cubic TiS2 (Fd-3m), at 8 GPa; GFN1-xTB (tight binding) (remark: without LO-TO splitting); ω_max(Γ) 394 cm⁻¹
S2 W1, two-dimensional (2D) nanosheet; GFN1-xTB (tight binding) (remark: without LO-TO splitting); ω_max(Γ) 450 cm⁻¹
Al1 Ti1 (P-6m2, no. 187), +1.6% biaxial strain in the (11-20) plane, other dimensions held; DFT-PBE (remark: without LO-TO splitting); ω_max(Γ) 314 cm⁻¹
Al2 Cu1 Ru1 (P4/mmm, no. 123); DFT-r2SCAN (remark: without LO-TO splitting); ω_max(Γ) 421 cm⁻¹
rock-salt RbI (Fm-3m, no. 225); RPBE (remark: without LO-TO splitting); ω_max(Γ) 52 cm⁻¹; vs lab value: RbI (Fm-3m): highest zone-centre phonon = 76 cm⁻¹ (film, far-infrared transmission)
WP (P-6m2); DFT-PBE (remark: without LO-TO splitting); ω_max(Γ) 397 cm⁻¹
C5 Nb2 Ta2 W1 (Imm2, no. 44); PET-OMat-S (machine-learned potential) (remark: without LO-TO splitting); ω_max(Γ) 631 cm⁻¹
ordered Sc0.125In0.875N (C2/m, no. 12); PET-OMat-S (machine-learned potential) (remark: without LO-TO splitting); ω_max(Γ) 533 cm⁻¹
Ni3Sn-type Ti3In; DFT-PBEsol (remark: doubtful: differences from other cells or methods may come from unequal k-meshes, smearings or other settings; without LO-TO splitting); ω_max(Γ) 267 cm⁻¹
Si (C2/m), +3.6% uniaxial strain along [100]; DFT-PBEsol (remark: without LO-TO splitting); ω_max(Γ) 525 cm⁻¹; vs lab value: unstrained Si (diamond, Fd-3m): highest zone-centre phonon = 520.2 cm⁻¹ (single crystal, 298 K, Raman scattering)
HfNbCrN3 (P3m1); SevenNet-l3i5 (machine-learned potential) (remark: without LO-TO splitting); ω_max(Γ) 589 cm⁻¹
Cu1 O6 Zn5 (Cm, no. 8); MACE-MPA-0 (machine-learned potential) (remark: without LO-TO splitting); ω_max(Γ) 501 cm⁻¹
Ge1 O4 Zr1 (Cmmm, no. 65); MACE-MPA-0 (machine-learned potential) (remark: without LO-TO splitting); ω_max(Γ) 742 cm⁻¹; vs lab value: Ge1 O4 Zr1 (I41/a): highest zone-centre phonon = 802 cm⁻¹ (powder, Raman spectroscopy)
ScInN2 (R-3m); revPBE (remark: without LO-TO splitting); ω_max(Γ) 555 cm⁻¹
Co4 Ga1 Ge3 (Pmc2_1, no. 26); PET-OMat-S (machine-learned potential) (remark: without LO-TO splitting); ω_max(Γ) 326 cm⁻¹
ceria (CeO2) (Fm-3m), +2% uniaxial strain along [110], other dimensions held; PET-OMat-S (machine-learned potential) (remark: without LO-TO splitting); ω_max(Γ) 414 cm⁻¹; vs lab value: unstrained CeO2 (cubic fluorite, Fm-3m): highest zone-centre phonon = 462 cm⁻¹ (powder, Raman spectroscopy)